First-principles data

compound  space group  case  observed  functional  remark  V/N [Å³ per atom]
HgPb3Te4  #123  -  -  SCAN  -  32.7
Ta3HfC3Si  #160  -  -  MACE-MPA-0 (machine-learned potential)  -  13.0
RhSbS  #31  under uniaxial strain of -0.75% in the [100] direction  -  MACE-MPA-0 (machine-learned potential)  -  19.5
CrLi2RbO4  #121  ferromagnetic (110) planes stacked antiferromagnetically  -  PBEsol  -  13.0
PbGeS2O8  #166  -  -  r²SCAN  -  12.4
C4H10Se  #1  +0.5% biaxial strain parallel to (010)  -  r2SCAN+D3(BJ)  doubtful  9.4
C6H21GaN3P  #9  -  -  r2SCAN+D3(BJ)  -  8.6
InNiLi2  #216  -  -  WC  -  14.4
C6H11NO2  P-1  +1% uniaxial strain along [010]  unstrained C6H11NO2 (P-1): volume 8.07 Å³/atom (293 K, diffraction)  PET-MAD-S 1.6+D3(BJ) (machine-learned potential)  -  7.7
YbCuIn5  P4/mmm  -  -  PBEsol  -  22.4
Zr2S3Se  Pm  -  -  r2SCAN+D3(BJ)  -  23.5
AuNi4Ti  #216  pressure: 2.5 GPa  -  optB88-vdW  -  12.4
MgHg3Se4  Pc  +1% uniaxial strain along [001]  -  r²SCAN  -  28.8
Be2SnPbSb4  I-4  -  -  r²SCAN  -  28.8
Bi3Ga3Au4  #156  -0.5% biaxial strain parallel to (0001)  -  HSE06  -  23.4
WC-type ruthenium monoboride  -  under uniaxial strain of -1.6% in the [11-20] direction  -  optB88-vdW  -  10.2